formula  space group  system  functional  remark  calculated band gap [eV]  experimental value
monoclinic Rb2AuCuO2  No. 12  -  GW (G0W0 from PBE)  -  2.0  -
wurtzite ZnO  P63mc  -  HSE06@PBE  -  2.6  band gap = 3.25 eV (direct)
orthorhombic InAlPAs  No. 25  -  HSE06+SOC  -  1.8  -
beta-PbF2  -  (111) plane strained biaxially by -3%  GW (G0W0 from PBE)  -  6.2  unstrained PbF2 (Fm-3m): band gap = 5.84 eV (298 K, reflectance)
orthorhombic Pt2NiAg2Cu7  No. 47  (001) plane strained biaxially by -2.4%  GGA-PBE  -  0.0  -
rhombohedral Hf2Ti2TaN5  No. 160  -  TPSS  -  0.0  -
rhombohedral TiVO3  No. 161  biaxially strained by +2% in the (10-10) plane, cell otherwise fixed  GGA-PBE  -  0.3  -
ZnSiN2  R3m  -3% biaxial strain in the (10-10) plane  r²SCAN+rVV10  -  1.1  -
cubic SnF2  No. 225  -  WC  -  3.2  -
tetragonal HfSiO4  No. 141  ε_[100] = +3.6%, uniaxial  GGA-PBEsol  -  5.0  unstrained HfSiO4 (amorphous): band gap = 6.0 eV
monoclinic YSc3Al2N6  No. 5  (001) plane strained biaxially by +2%  HSEsol  doubtful: the step to a band edge, which was taken from another method's bands, may not hold here  1.5  -
rhombohedral Hf3Zr2C5  No. 166  -  GGA-PBEsol  -  0.0  -
monoclinic Ta2NbVO10  No. 6  ε_[001] = -0.75%, uniaxial  SCAN  -  1.8  -
monoclinic Mo4S7Se  No. 6  (001) plane strained biaxially by -1.5%  HSE06@PBE  -  1.3  -
orthorhombic AgBiO2  No. 26  (001) plane strained biaxially by -1%  HSE06@PBE  -  1.6  -
rock-salt KCl  No. 225  1 GPa  GW (G0W0 from LDA)  -  8.3  KCl (Fm-3m) at ambient pressure: band gap = 8.7 eV (single crystal, direct)
orthorhombic LuSc6AlN8  No. 25  -  GGA-PBE  -  0.1  -
wurtzite CdSe  -  ε_[0001] = +1%, uniaxial  GW (G0W0 from LDA)  -  1.0  unstrained CdSe (P63mc): band gap = 1.7 eV (bulk)
tetragonal Ba2NbTiO6  No. 123  +6.75% shear, axes [100] and [001]  GGA-PBE  -  0.0  -
orthorhombic Ru5Ga3  No. 65  -  GGA-PBEsol  -  0.0  -
hexagonal InScO3  No. 194  in the unit cell of InAlO3  r²SCAN+rVV10  -  4.0  -
tetragonal BaPb3Al2Bi2O12  No. 107  -  PW91  -  0.0  -
tetragonal FeCo6Pt  No. 123  (110) plane strained biaxially by -0.75%  revPBE  -  0.0  -
rhombohedral CaPdF6  No. 148  -  HSE06@PBE  -  4.5  -
cubic NiSi  No. 198  in the unit cell of RuSi  GGA-PBEsol  -  0.0  unstrained NiSi (Pnma): band gap = 0 eV (metallic, no gap)
rhombohedral Ga2TeSe  No. 160  (0001) plane strained biaxially by -1.5%  HSE06@PBE  -  1.0  GaTe0.5Se0.5 (alloy, monoclinic, C2/m): band gap = 1.8 eV (nanostructure, photoluminescence)
Cs2S3  Cmc21  -  PW91  -  1.3  -
6H-SiC  No. 186  initial symmetry P63mc, configuration 1  GW (G0W0 from PBE)  -  2.9  band gap = 3.0 eV (6H, 300 K)
trigonal Ge2InSbTe5  No. 156  ε_[1-100] = -0.8%, uniaxial  rVV10  -  0.0  -
tetragonal MgSnS2  No. 129  2 GPa  HSEsol  -  0.9  -
orthorhombic Ta2O5  No. 65  ε_[001] = -1.6%, uniaxial  revTPSS  -  2.2  Ta2O5 (phase not stated): band gap = 4.0 eV (n-type)
Na2Cu4S3  C2/m  +2.4% biaxial strain in the (010) plane  HSE06 hybrid DFT  -  0.6  -